DFT results

Crystal & Symmetry & System & Functional & Remark & Volume [Å³ per atom] & experiment \\
\hline
ErNbC₂ & R3̄m & - & PET-OMat-S (machine-learned potential) & - & 13.1 & - \\
ordered Nb₀.₄Ta₀.₆C & R3m & - & PET-OMAD-S (machine-learned potential) & - & 12.8 & - \\
Se & Pm3̄m & - & PBE+D3(BJ) & - & 21.7 & Se (P21/c): volume = 29.81 Å³/atom (299 K, diffraction) \\
RbNaCO₃ & P3m1 & - & PET-OMAD-S (machine-learned potential) & - & 15.8 & - \\
MgZn₅O₆ & P3m1 & [11̄00] axis strained uniaxially by +1% & PET-MAD-S 1.6 (machine-learned potential) & - & 11.8 & - \\
BaScGeH & P6̄m2 & - & PET-MAD-S 1.6+D3(BJ) (machine-learned potential) & - & 22.5 & - \\
anatase TiO₂ & - & - & Buckingham (force field) & - & 11.3 & volume = 11.17 Å³/atom (diffraction) \\
AlWCAs & P3m1 & - & PET-OMAD-S (machine-learned potential) & - & 16.1 & - \\
Ge₂PbC₃ & P3m1 & - & MACE-MPA-0 (machine-learned potential) & doubtful: it relaxed to a cell whose proportions differ from the given one's by over 8% & 14.9 & - \\
Pb₂BiVO₆ & Amm2 & - & SevenNet-0 (machine-learned potential) & - & 18.0 & Pb2BiVO6 (Pc): volume = 16.36 Å³/atom (diffraction) \\
ordered Sn₀.₅Si₀.₅O₂ & R3̄m & - & MACE-MPA-0 (machine-learned potential) & - & 22.3 & - \\
ordered Mg₀.₅Cd₀.₅F₂ & Cmmm & - & PET-MAD-S 1.6 (machine-learned potential) & - & 13.0 & - \\
PdAuSn₆Bi₂ & P2 & - & r2SCAN & - & 25.9 & - \\
BiTe2 & C2/m & - & r²SCAN+D3(BJ) & - & 35.1 & - \\
RbInS₂ & I4/mcm & - & MACE-MPA-0 (machine-learned potential) & - & 28.9 & RbInS2 (C2/c): volume = 29.33 Å³/atom (diffraction) \\
B2 MgAu & Pm-3m & - & PBE & - & 18.0 & volume = 17.31 Å³/atom (diffraction) \\